DFT results

With WC, we obtain for wurtzite AlSb a mean atomic volume of 29.6 Å3/atom. Measurements on AlSb (F-43m) find a volume of 28.86 Å³/atom (diffraction).
With rev-vdW-DF2, we obtain for MgV2O2F8 [C2/m] (-1% biaxial strain in the (001) plane) a mean atomic volume of 14.1 Å3/atom.
With r²SCAN+D3(BJ), we obtain for NSe2 [Im-3] a mean atomic volume of 23.1 Å3/atom.
Calculations on Ba3OS4Si [R3m] (at 0.5 GPa) with PBEsol+SOC yield a mean atomic volume of 26.7 Å3/atom.
Calculations on Co4SiGe [Pmc21] with PBEsol yield a mean atomic volume of 10.7 Å3/atom.
Calculations on InSb4Te7 [P-3m1] (-0.8% biaxial strain in the (0001) plane) with r²SCAN+D3(BJ) yield a mean atomic volume of 31.8 Å3/atom.
Calculations on NbW2S5Te [Cm] (-1.5% biaxial strain in the (010) plane) with r²SCAN+D3(BJ) yield a mean atomic volume of 19.2 Å3/atom.
With PET-OMat-S (machine-learned potential), we obtain for AlGaO2Sr6 [P4/mmm] (P4/mmm order with 33% unlike pairs) a mean atomic volume of 27.6 Å3/atom.